Calculated properties

r2SCAN+D3 predicts that K3O in P63/mcm, no. 193 has a cell volume per atom of 44.9 Å3/atom. r2SCAN+U+rVV10 gives Mo2WO8 in C2/m, no. 12 a cell volume per atom of 13.4 Å3/atom. DFT (r2SCAN) predicts that RbBa7Zr8O24 in Pm-3m has a cell volume per atom of 14.9 Å3/atom. DFT (r2SCAN) predicts that Th2NaN3 in P63/mmc, no. 194 has a cell volume per atom of 17.8 Å3/atom. r2SCAN+U predicts that TiCuO3 in Imm2, no. 44 has a cell volume per atom of 10.1 Å3/atom. r2SCAN+rVV10 gives Cu2SrTe2 in Pnma, no. 62 a cell volume per atom of 24.1 Å3/atom. optB86b-vdW predicts that Sn4SF6 in R3 has a cell volume per atom of 19.2 Å3/atom. DFT (r2SCAN) predicts that ZnNi7Co5Si12 in Pmm2, no. 25 has a cell volume per atom of 12.0 Å3/atom. r2SCAN+rVV10 predicts that beta-GaSe in P63/mmc, no. 194 has a cell volume per atom of 24.6 Å3/atom. Experimentally, GaSe (P63/mmc) has a volume of 24.24 Å³/atom (diffraction). DFT (r2SCAN) gives Fe6CuAlC in F-43m a cell volume per atom of 11.3 Å3/atom. r2SCAN+rVV10 predicts that CoZnSe2 in I-42d, no. 122 has a cell volume per atom of 21.7 Å3/atom. DFT (r2SCAN) predicts that KNa13Ra7Ba14Hg7As14S14 in P3 has a cell volume per atom of 32.5 Å3/atom. DFT (r2SCAN) predicts that Ga2Nb in I41/amd, no. 141 has a cell volume per atom of 16.1 Å3/atom. r2SCAN+rVV10 gives BiSbS3 in Pnma, no. 62 a cell volume per atom of 24.8 Å3/atom. DFT (r2SCAN) predicts that SiSe in Pnma, no. 62 (no spin) has a cell volume per atom of 23.1 Å3/atom. PBE0 predicts that Al16P8I13Br11 in P1, no. 1 has a cell volume per atom of 31.0 Å3/atom.